Formula	Space group	Case	Functional	Computed energy band gap [eV]	experiment
MgZnO2	P4/mmm, No. 123	(001) in-plane biaxial strain of +3%, no out-of-plane cell relaxation	PBE0@PBE	3.76	Mg0.5Zn0.5O (alloy): band gap 4.5 eV (film)
2H-AlP	-	-	HSE06	2.67	AlP (phase not stated): band gap 2.5 eV (at 0 or 4 K)
In3GaTe2Se2	P3m1, No. 156	[1-100] axis strained uniaxially by -4.5%	PBE+D3(BJ)	0.40	-
Ag	Fm-3m, No. 225	uniaxial ε_[001] = +2%, ε⊥ = 0	r2SCAN	0.00	unstrained Ag (Fm-3m): band gap 0 eV (a metal, no gap)
MnS2	Pa-3, No. 205	at the lattice parameters of MnSe2	HSE06	0.00	unstrained MnS2 (Pa-3): band gap 2.0 eV (approximate value quoted from Zhou et al.)
2H-WTe2	P63/mmc	+1.5% uniaxial strain along [1-100]	GW (G0W0 from LDA)	1.06	WTe2 (6-layer polytype, Pmn21): band gap 0.03 eV (film, doped, 2 layers, 10 K, ARPES)
ReIrCu2N6	R-3, No. 148	4 GPa	revPBE	0.00	-
Cd4ZnTe5	Cm	-	HSE06@PBE	1.58	Cd4ZnTe5 (alloy, F-43m): band gap 1.57 eV (300 K, optical transmission cut-on)